DFT results

Task: estimate the PBEsol result for thortveitite (Sc2Si2O7) in C2/m (+0.5% uniaxial strain along [001]).
Answer: volume 11.5 Å³ per atom
As measured, unstrained Sc2Si2O7 (C2/m) has a volume of 11.47 Å³/atom (diffraction).

Q: What does r2SCAN give for CaLaCu in Cmcm?
A: The volume is 31.0 Å³ per atom.

Task: estimate the MACE-MPA-0+D3(BJ) (machine-learned potential) result for Li10N3Br in P-6m2 (+2% (0001) biaxial strain).
Answer: volume 12.8 Å³ per atom

Task: estimate the PBEsol result for SrAgBi in Cmc2_1.
Answer: volume 28.2 Å³ per atom
As measured, SrAgBi (P63/mmc) has a volume of 29.10 Å³/atom (diffraction).

Q: What does PBEsol give for ZrTi3 in Pm-3m?
A: The volume is 18.0 Å³ per atom.

Q: What does HSE06 give for LaAg2HgSi in I4mm?
A: The volume is 22.2 Å³ per atom.

Q: What does PBEsol+D3(BJ) give for chalcopyrite AgInTe2 (under uniaxial strain of +1.5% in the [110] direction)?
A: The volume is 31.9 Å³ per atom.
Measurements on unstrained AgInTe2 (I-42d) find a volume of 33.02 Å³/atom (diffraction).

Q: What does PET-MAD-S 1.6 (machine-learned potential) give for ordered Mg0.25Cd0.5Hg0.25S in Pm?
A: The volume is 24.9 Å³ per atom.

Q: What does PBEsol give for RbSi2N2I3 in Pmmn?
A: The volume is 24.3 Å³ per atom.

Q: What does rev-vdW-DF2 give for ZrRu2Sn in Fm-3m (-1% (001) biaxial strain)?
A: The volume is 16.8 Å³ per atom.

Q: What does SOGGA give for AgBiSe in Pnma?
A: The volume is 28.9 Å³ per atom.

Q: What does PBEsol give for Sr3Zn3BiAs2H3 in R3 (at p = 2.5 GPa)?
A: The volume is 18.3 Å³ per atom.

Q: What does LDA give for LaAuO3 in Ama2?
A: The volume is 14.4 Å³ per atom.
In the lab, LaAuO3 (Pbcm) shows a volume of 15.02 Å³/atom (diffraction).

Task: estimate the r2SCANh result for Li2NbAsO6 in R-3.
Answer: volume 9.4 Å³ per atom

Q: What does r2SCAN-L give for CaLaPdAu in F-43m?
A: The volume is 24.5 Å³ per atom.

Q: What does PBEsol give for K2SrPb2Se4 in C2/m?
A: The volume is 32.1 Å³ per atom.

Q: What does PBEsol give for Mg3CdS4 in P-43m?
A: The volume is 23.1 Å³ per atom.

Q: What does rigid-ion Morse (force field) give for ecandrewsite (ZnTiO3) (-1.2% (0001) biaxial strain)?
A: The volume is 10.2 Å³ per atom.

Q: What does SG4 give for BaCdSe2 in P6_3/mmc?
A: The volume is 27.7 Å³ per atom.

Q: What does N12 give for RhCu5 in P2/m?
A: The volume is 12.0 Å³ per atom.

Task: estimate the SCAN+rVV10 result for ordered Ba0.75Ca0.25Se in Cmmm.
Answer: volume 33.6 Å³ per atom

Q: What does LDA give for ordered Sr0.5Ca0.5Ir2Ge2 in Cmmm?
A: The volume is 17.7 Å³ per atom.

Q: What does LDA+U give for La2Ti2O7 in C2/m?
A: The volume is 16.1 Å³ per atom.
In the lab, La2Ti2O7 (P21) shows a volume of 12.65 Å³/atom (diffraction).

Task: estimate the HISS result for CaAgCuSi2 in I-4m2 (at p = 1.5 GPa).
Answer: volume 17.5 Å³ per atom

Q: What does r2SCAN give for TiV2Si2 in P4/mbm?
A: The volume is 13.6 Å³ per atom.

Task: estimate the r2SCAN result for CaRhAl in P-62m.
Answer: volume 19.0 Å³ per atom

Task: estimate the HSEsol result for V4WRu in Cmmm (-3% biaxial strain in the (001) plane).
Answer: volume 12.7 Å³ per atom

Q: What does PBEsol give for KLiGeF6 in P312?
A: The volume is 14.5 Å³ per atom.

Task: estimate the MACE-MPA-0 (machine-learned potential) result for TiMo2Al2 in P4/mbm.
Answer: volume 15.5 Å³ per atom

Q: What does WC give for ordered ZnSe0.5S0.5 in P-4m2?
A: The volume is 21.3 Å³ per atom.

Q: What does HISS+SOC give for Cu2CdSnSTe3 in Cm (at p = 2 GPa)?
A: The volume is 26.7 Å³ per atom.

Task: estimate the r2SCAN result for Al3B2As5 in R3m (-1.2% (10-10) biaxial strain).
Answer: volume 18.9 Å³ per atom